Calculated properties

## Na2RbH3 [Immm], using the CsNa2H3 cell parameters
DFT (r2SCAN) results
computed direct band gap: 3.681 eV

## RbK4CuO2Te [P4/mmm], on the lattice of RbK4CuO2Se
DD-r2SCANH results
computed direct band gap: 3.960 eV

## Zn5HgS4Te2 [R3], +1.5% shear deformation between [11-20] and [0001]
DFT (r2SCAN) results
computed direct band gap: 0.976 eV

## ZrLi2O3 [Cmmm]
SCAN+rVV10 results
computed direct band gap: 4.659 eV
measured: ZrLi2O3 (C2/c): smallest direct gap = 5.5 eV (powder, UV-vis diffuse reflectance)

## orthorhombic perovskite ScLaO3
DD-RSH-CAM results
computed direct band gap: 7.358 eV
measured: band gap = 6.0 eV (onset of optical conductivity)

## SnCdF6 [Fm-3m], using the CaSnF6 cell parameters
hybrid DFT (HSE06) results
computed direct band gap: 5.906 eV

## Pt2P3N [P21]
hybrid DFT (HSE06) results
computed direct band gap: 1.331 eV

## Y4Ba3O9 [R3]
GW (G₀W₀@r2SCAN) results
computed direct band gap: 4.804 eV
measured: band gap = 5.59 eV (powder, diffuse reflectance)

## trigonal Se [P3121], +2.25% shear strain between [0001] and [1-100]
GW (G₀W₀@HSE06) results
computed direct band gap: 2.030 eV
measured: unstrained Se (P3221): smallest direct gap = 1.95 eV (at an unstated temperature)

## AlBiF6 [R-3], at 12 GPa
DFT-PBEsol results
computed direct band gap: 5.247 eV

## Ba2Cu2STeSe [Cm], +2% biaxial strain in the (001) plane
M06-2X results
computed direct band gap: 4.107 eV

## Na2ZnSnSTe3 [Cm]
hybrid DFT (HSE06) results
remark: doubtful
computed direct band gap: 1.083 eV

## MgZn5Te6 [P3m1], +1.6% biaxial strain in the (10-10) plane
hybrid DFT (HSE06) results
computed direct band gap: 2.074 eV

## CuYSrS3 [Cmcm]
DFT (r2SCAN) results
computed direct band gap: 1.726 eV

## CdZn2STe2 [I-4m2], +3% uniaxial strain along [001], other dimensions held
DD-PBE0 results
computed direct band gap: 1.473 eV

## ordered Al0.75Ga0.25P0.5As0.5 [Amm2], +1.6% [100] uniaxial strain, lateral dimensions fixed
r2SCAN-L results
computed direct band gap: 1.546 eV